Simulation summary

monoclinic B₅NP₄ in Cm, -1% [010] uniaxial strain; DFT (PBEsol); lattice constant a: 10.21 Å; lattice constant b: 3.055 Å; lattice constant c: 7.551 Å; density: 3.110 g/cm³; mean distance to the nearest neighbour: 1.805 Å; shortest distance from P to its first shell of neighbours: 1.906 Å
rhombohedral cobalt indium silicide (Co₃InSi₆) in R3̄m; DFT (PBE); lattice constant a: 3.805 Å; lattice constant c: 34.23 Å
rhombohedral Al₄C₃ in R3̄m; DFT (PBE); lattice constant a: 3.354 Å; lattice constant c: 25.12 Å; density: 2.931 g/cm³; mean distance to the nearest neighbour: 1.974 Å; shortest distance from Al to its first shell of neighbours: 1.928 Å; longest distance from Al to its first shell of neighbours: 2.182 Å [lab value: a = 3.338, c = 25.117 Å (D7_1), density 2.99 g/cm³ (theoretical density)]
orthorhombic Fe₂Co₂PtNi intermetallic in Amm2; DFT (PBEsol); lattice constant a: 3.514 Å; lattice constant b: 3.646 Å; lattice constant c: 10.85 Å; density: 11.55 g/cm³; mean distance to the nearest neighbour: 2.498 Å; shortest distance from Fe to its first shell of neighbours: 2.475 Å
monoclinic WO₃ in P2₁/c, +1% [010] uniaxial strain; DFT (PBEsol); lattice constant a: 7.528 Å; lattice constant b: 7.573 Å; lattice constant c: 7.690 Å; density: 7.025 g/cm³; mean distance to the nearest neighbour: 1.810 Å; shortest distance from W to its first shell of neighbours: 1.798 Å [lab value: WO3 (monoclinic, P21/c): a = 7.297, b = 7.528, c = 7.68 Å (powder, P21/n setting, XRD Rietveld refinement, on the paper's own axes); unstrained WO3 (P21/c): density 7.27 g/cm³]
trigonal AuCuSn₂ intermetallic in P3m1, -3.6% equibiaxial strain in (0001); r2SCAN meta-GGA; lattice constant a: 4.103 Å; lattice constant c: 16.36 Å; density: 10.40 g/cm³; mean distance to the nearest neighbour: 2.662 Å; shortest distance from Au to its first shell of neighbours: 2.709 Å; longest distance from Au to its first shell of neighbours: 2.996 Å
orthorhombic BN in Fmm2, +1.5% equibiaxial strain in (010); rev-vdW-DF2; lattice constant a: 2.550 Å; lattice constant b: 6.565 Å; lattice constant c: 4.410 Å; density: 2.233 g/cm³; mean distance to the nearest neighbour: 1.471 Å; shortest distance from N to its first shell of neighbours: 1.471 Å [lab value: unstrained BN (phase not stated): density 2.27 g/cm³ (ceramic)]
rhombohedral manganese cobalt nickel antimonide (Mn₂CoNiSb₂) in R3m, at 3 gigapascals; DFT (PBEsol); lattice constant a: 4.045 Å; lattice constant c: 19.88 Å; density: 8.327 g/cm³; mean distance to the nearest neighbour: 2.469 Å; shortest distance from Sb to its first shell of neighbours: 2.464 Å; longest distance from Sb to its first shell of neighbours: 2.500 Å
WRuO4 in Cmmm, +1.2% biaxial strain in the (001) plane; DFT (PBE); lattice constant a: 6.899 Å; lattice constant b: 6.992 Å; lattice constant c: 2.797 Å; density: 8.588 g/cm³; mean distance to the nearest neighbour: 1.989 Å; shortest distance from Ru to its first shell of neighbours: 2.045 Å
layered LiNiO₂ in R3̄m, +0.75% equibiaxial strain in (0001); DFT (PBE); lattice constant a: 2.918 Å; lattice constant c: 14.13 Å; density: 4.668 g/cm³; mean distance to the nearest neighbour: 2.019 Å; shortest distance from O to its first shell of neighbours: 1.979 Å; longest distance from O to its first shell of neighbours: 2.138 Å [lab value: unstrained LiNiO2 (layered, R-3m): density 4.8 g/cm³ (theoretical (crystallographic) density); unstrained LiNiO2 (layered, hexagonal, R-3m): a = 2.88, c = 14.18 Å]
trigonal VPtS₂Se₂ in P3̄m1, +1.6% equibiaxial strain in (0001); PBE+D3(BJ); lattice constant a: 3.570 Å; lattice constant c: 20.55 Å; density: 6.853 g/cm³; mean distance to the nearest neighbour: 2.450 Å; shortest distance from V to its first shell of neighbours: 2.427 Å; longest distance from V to its first shell of neighbours: 2.521 Å
trigonal Hf₃CN₂ in P3̄m1; DFT (PBE); lattice constant a: 3.248 Å; lattice constant c: 7.935 Å; density: 13.19 g/cm³; mean distance to the nearest neighbour: 2.276 Å; shortest distance from N to its first shell of neighbours: 2.270 Å; longest distance from N to its first shell of neighbours: 2.333 Å